Within r²SCAN+rVV10, Co2SbTe2 (space group P63/mmc, #194) is found to have a volume per atom of 20.2 Å³/atom. GaPdSc (space group P63/mmc, #194) was studied in DFT (r2SCAN), where its volume per atom equals 17.1 Å³/atom. Within DFT (r2SCAN), Au12Pd3Mn (space group P4/mmm, #123) is found to have a volume per atom of 16.9 Å³/atom. MoV7 (space group R-3m, #166) was studied in DFT (r2SCAN), where its volume per atom equals 13.6 Å³/atom. Within DFT (r2SCAN), SrOHAt (space group Pnma, #62) is found to have a volume per atom of 23.7 Å³/atom. Within DFT (r2SCAN), VAg2RbO4 (space group I-42m, #121) is found to have a volume per atom of 15.8 Å³/atom. Sr5OS4 (space group I4) was studied in r²SCAN+rVV10, where its volume per atom equals 25.3 Å³/atom. Within r²SCAN+rVV10, IrTe6I3 (space group R-3c, #167) is found to have a volume per atom of 34.4 Å³/atom. Within DFT (r2SCAN), PrCeNa2S4 (space group P2/m, #10) is found to have a volume per atom of 24.9 Å³/atom. Within DFT (r2SCAN), Sn6Fe6Dy (space group Cmcm, #63) is found to have a volume per atom of 17.5 Å³/atom. When Sn6Fe6Dy (Cmmm) is measured, the volume is 17.04 Å³/atom (diffraction). Li2CoMn3O8 (space group R-3m) was studied in r²SCAN+U, where its volume per atom equals 9.9 Å³/atom. AlAgLa2Te5 (space group Cmc21, #36) was studied in r²SCAN+rVV10, where its volume per atom equals 30.4 Å³/atom. Within DFT (r2SCAN), OsLa2O5 (space group I4/m, #87) is found to have a volume per atom of 15.1 Å³/atom. PdRu5Sc6 (space group Immm, #71) was studied in DFT (r2SCAN), where its volume per atom equals 16.5 Å³/atom. PtMgBa (space group P4/nmm, #129) was studied in DFT (r2SCAN), where its volume per atom equals 27.2 Å³/atom. Within DFT (r2SCAN), SnZnCa2 (space group P21/m, #11) is found to have a volume per atom of 27.8 Å³/atom. Within DFT (r2SCAN), La2SbS5 (space group Pbam) is found to have a volume per atom of 23.0 Å³/atom. Mg3PN (space group R-3c, #167) was studied in DFT (r2SCAN), where its volume per atom equals 14.4 Å³/atom. HfFeBa2O6 (space group Fm-3m, #225) was studied in r²SCAN+U, where its volume per atom equals 13.4 Å³/atom. Within r²SCAN+U, Ba2AlMoO6 (space group I4/mmm) is found to have a volume per atom of 12.5 Å³/atom. Within DFT (r2SCAN), UPaCe2N4 (space group P2/m, #10) is found to have a volume per atom of 15.7 Å³/atom. Within DFT (r2SCAN), CuMgLa (space group P-62m, #189) is found to have a volume per atom of 23.9 Å³/atom. NbW4Mo (space group C2/m) was studied in DFT (r2SCAN), where its volume per atom equals 16.1 Å³/atom. Within r²SCAN+rVV10, C15H9NO2 (space group P-1, #2) is found to have a volume per atom of 9.4 Å³/atom. Within DFT (r2SCAN), FeNi4S4 (space group I-42m, #121) is found to have a volume per atom of 14.9 Å³/atom. Within DFT (r2SCAN), CuDyEuS3 (space group Pnma, #62) is found to have a volume per atom of 21.2 Å³/atom. Cd2KCs2Br7 (space group I4/mmm, #139) was studied in r²SCAN+rVV10, where its volume per atom equals 35.2 Å³/atom. ZnAu3Sr2Ge4 (space group P-4m2, #115) was studied in DFT (r2SCAN), where its volume per atom equals 21.2 Å³/atom. Within r²SCAN+rVV10, RuGd6Cl10 (space group P-1, #2) is found to have a volume per atom of 27.8 Å³/atom. OsCrKO6 (space group P312, #149) was studied in DFT (r2SCAN), where its volume per atom equals 14.7 Å³/atom. Within DFT (r2SCAN), Ga3RhBa (space group Imma, #74) is found to have a volume per atom of 22.1 Å³/atom. Within DFT (r2SCAN), La2PdAu4Ga3 (space group P-4m2) is found to have a volume per atom of 20.9 Å³/atom.